At the r2SCAN+D3 level, triclinic ZnMoO4 (remark: D3 may have made this false) shows a high-frequency relative permittivity of 3.58.
According to SCAN, rock-salt MgO (remark: without LO-TO splitting) has a maximum zone-center phonon frequency (no LO-TO splitting) of 404 cm⁻¹. Experimentally, MgO (Fm-3m) has a highest zone-centre phonon of 401 cm⁻¹ (rocksalt, powder, IR absorption).
According to HSEsol, chalcopyrite CdSnP2 (I-42d) has a calculated band gap of 1.2 eV. When it is measured, the band gap is 1.2 eV.
At the revPBE level, GdNi (Cmcm) (remark: in its own antiferromagnetic order) shows a total magnetic moment per atom of 0.0 μ_B/atom. In the lab, it shows a saturation moment per atom of 3.7 μB (bulk magnetization).
At the rev-vdW-DF2 level, pyrochlore La2Hf2O7 shows a length of lattice vector a of 10.773 Å. Measurements on La2Hf2O7 (Fd-3m) find a = 10.77 Å (pyrochlore).
According to revPBE+D3, BSb (F-43m) has an atomic volume of 18 Å3/atom.
According to vdW-DF3-opt2, Nb2SnC MAX phase has a length of lattice vector a of 3.255 Å and a unit-cell parameter c of 13.776 Å. Experimentally, it has a = 3.2, c = 13.8 Å.
At the r2SCAN0 level, NaCrSi2O6 (C2/c) shows a total magnetic moment per atom of 0.3 μ_B/atom.
According to DFT (r2SCAN), EuPd2Si2 (I4/mmm) has an enthalpy of formation of -0.9 eV/atom.
At the vdW-DF3-opt2 level, InF3 (R-3c) shows an enthalpy of formation of -2.6 eV/atom. When InF3 (R-3c) is measured, the formation enthalpy is -1189.9 kJ/mol (298 K).
According to r2SCAN0, MnGeP2 chalcopyrite (r2SCAN-optimized structure) has a calculated band gap of 2.7 eV.
At the RPBE level, BaSm2ZnO5 (Pnma) shows an enthalpy of formation of -2.6 eV/atom.
At the PBEsol, harmonic, on the crystal relaxed again in that level, perovskite YTiO3 (Pnma) (remark: without LO-TO splitting) shows a maximum zone-center phonon frequency (no LO-TO splitting) of 540 cm⁻¹. When YTiO3 (Pnma) is measured, the highest zone-centre phonon is 650 cm⁻¹ (single crystal, 80 K, polarized Raman scattering).
At the rev-vdW-DF2 level, B1 RbF shows an elastic stiffness coefficient c33 of 63.6 GPa, an elastic stiffness coefficient c44 of 10.0 GPa and an elastic stiffness coefficient c66 of 10.0 GPa. Experiment gives RbF (Fm-3m) a C44 of 9.5 GPa (rock-salt).
According to DFT (LDA), AlB2-type HoB2 has a length of lattice vector a of 3.227 Å and a unit-cell parameter c of 3.768 Å. As measured, HoB2 (P6/mmm) has a = 3.281 Å (AlB2 type).
According to r2SCAN+D4, AlBr3 (P21/c) has a length of lattice vector a of 7.501 Å, a lattice constant b of 6.993 Å, a unit-cell parameter c of 10.199 Å and a β of 96.90 deg.
At the optB86b-vdW level, cubic Laves phase LuAl2 (Fd-3m) shows an atomic volume of 19 Å3/atom.
At the PBE+D3 level, LiNbO3-type LiTaO3 shows a length of lattice vector a of 5.139 Å and a unit-cell parameter c of 13.830 Å. Experimentally, it has a = 5.151, c = 13.773 Å (single crystal, 298 K, near-stoichiometric composition).
According to DFT (PBEsol), hcp Sc (P63/mmc) has a modulus of elasticity in shear (isotropic) of 34.6 GPa, a Young's modulus (isotropic average) of 86.5 GPa, a ν (polycrystalline) of 0.249, an elastic stiffness coefficient c11 of 107 GPa, an elastic stiffness coefficient c12 of 39.0 GPa and an elastic stiffness coefficient c13 of 29.6 GPa. Experiment gives it a shear modulus of 29.1 GPa (hexagonal), a Young's modulus of 74.4 GPa (hexagonal), a Poisson's ratio of 0.269, a C11 of 98.6 GPa (single crystal, 300 K), a C12 of 39.7 GPa (295 K, measured values compiled by Hearmon) and a C13 of 29.4 GPa (hcp, single crystal, 298 K).
At the B3LYP level, BaNiF4 (Cmc21) shows an enthalpy of formation of -3.4 eV/atom.
At the DFT (r2SCAN) level, beta-LiGaO2 shows a high-frequency relative permittivity of 3.10. In experiments on LiGaO2 (Pna21), the electronic permittivity is 3.017 (along c, ellipsometry).
According to hybrid DFT (HSE06), CsNbB2O6 (Pmn21) has a calculated lowest direct bandgap of 5.36 eV.
According to optB86b-vdW, chalcopyrite CuGaS2 (I-42d) has an elastic stiffness coefficient c33 of 111 GPa, an elastic stiffness coefficient c44 of 48.8 GPa and an elastic stiffness coefficient c66 of 49.0 GPa.
At the r2SCAN+D3 level, IrAs3 (Im-3) shows a K_0 of 149 GPa. When it is measured, the bulk modulus is 150 GPa (skutterudite).
According to G0W0 and the Bethe-Salpeter equation, for the lowest exciton, which may be dark or indirect, Rb(H2SeO3)(HSeO3) (P212121) (r2SCAN-optimized structure) has a calculated E_g,opt of 5.38 eV. In experiments on Rb(H2SeO3)(HSeO3) (P212121), the optical gap is 4.84 eV (single crystal, 293 K, optical absorption edge).
At the rev-vdW-DF2 level, GdVO4 (I41/amd) shows a K_0 of 127 GPa. In the lab, it shows a bulk modulus of 114.6 GPa (powder, ultrasonic measurements).
At the RPBE level, AlB2-type MnB2 shows a longitudinal sound speed c_l of 8.89 km/s, a transverse sound velocity of 5.42 km/s and a Debye temp. of 885 K. In the lab, MnB2 (P6/mmm) shows a Debye temperature of 632 K (calorimetric, low-temperature specific heat).
According to LAK, elpasolite Cs2AgBiBr6 has an atomic volume of 38 Å3/atom.
At the RPBE level, CsCl-type LaAg (Pm-3m) shows an enthalpy of formation of -0.3 eV/atom.
According to r2SCAN+D4, Bi2MnTe4 (R-3m) (remark: without LO-TO splitting) has a maximum zone-center phonon frequency (no LO-TO splitting) of 157 cm⁻¹.
At the HSEsol level, GdAlO3 perovskite (Pnma) shows a modulus of elasticity in shear (isotropic) of 127 GPa, a Young's modulus (isotropic average) of 318 GPa, a ν (polycrystalline) of 0.250, an elastic stiffness coefficient c11 of 312 GPa, an elastic stiffness coefficient c12 of 130 GPa and an elastic stiffness coefficient c13 of 132 GPa. When it is measured, the shear modulus is 120 GPa (perovskite, isotropic aggregate value).
At the r2SCAN+D4 level, chalcocyanite (CuSO4) shows a local spin moment on Cu of 0.71 μ_B. Measurements on it find an ordered moment of 0.8 μB (CuSO4 type, for Cu, neutron diffraction).